First-principles data

Task: estimate the PBEsol result for KAlTe2 (C2/c) (remark: without LO-TO splitting).
Answer: highest-frequency Γ mode without LO–TO splitting 348 cm^-1

Task: estimate the optB86b-vdW result for Sr2SBr2 (R-3m) (remark: without LO-TO splitting).
Answer: highest-frequency Γ mode without LO–TO splitting 230 cm^-1

Task: estimate the r2SCAN+D3(BJ)-ATM result for Zn2PBr (I-42d) (remark: without LO-TO splitting).
Answer: highest-frequency Γ mode without LO–TO splitting 417 cm^-1

Q: What does optB86b-vdW give for L12 GaFe3 (remark: without LO-TO splitting)?
A: The highest-frequency Γ mode without LO–TO splitting is 295 cm^-1.

Task: estimate the Tersoff (force field) result for 2H-germanium (under +1.5% shear between [0001] and [11-20]) (remark: without LO-TO splitting).
Answer: highest-frequency Γ mode without LO–TO splitting 333 cm^-1
In the lab, unstrained Ge (4-layer polytype, P63/mmc) shows a highest zone-centre phonon of 299 cm⁻¹ (powder, Raman).

Task: estimate the HSE06 result for Zn4CdSTe4 (I-4) (remark: without LO-TO splitting).
Answer: highest-frequency Γ mode without LO–TO splitting 274 cm^-1

Q: What does PBEsol give for scandium orthotantalate (C2/c) (ε_biax = -1.2% in the (001) plane) (remark: without LO-TO splitting)?
A: The highest-frequency Γ mode without LO–TO splitting is 817 cm^-1.

Q: What does MACE-MPA-0 (machine-learned potential) give for V2MoFe (Fm-3m) (remark: without LO-TO splitting)?
A: The highest-frequency Γ mode without LO–TO splitting is 256 cm^-1.

Q: What does r2SCAN+D3(BJ) give for SnCl3 (C2/m) (under 6 GPa pressure) (remark: doubtful: the cells may differ in a second way, such as a distortion that only some of them made, so their differences needn't come from the stated change; without LO-TO splitting)?
A: The highest-frequency Γ mode without LO–TO splitting is 381 cm^-1.

Task: estimate the r2SCAN+rVV10 result for SnGeS3 (R-3) (remark: doubtful: it relaxed to a cell whose proportions differ from the given one's by over 8%; without LO-TO splitting).
Answer: highest-frequency Γ mode without LO–TO splitting 333 cm^-1
As measured, SnGeS3 (P21/c) has a highest zone-centre phonon of 432 cm⁻¹ (single crystal, 4.2 K, unpolarised Raman scattering).

Q: What does r2SCAN give for Cd2CaCs2S4 (C2/m) (uniaxially strained by -2.4% along [100]) (remark: without LO-TO splitting)?
A: The highest-frequency Γ mode without LO–TO splitting is 300 cm^-1.

Q: What does PBEsol give for As3BN4 (P-43m) (on the lattice of In3BN4) (remark: without LO-TO splitting)?
A: The highest-frequency Γ mode without LO–TO splitting is 700 cm^-1.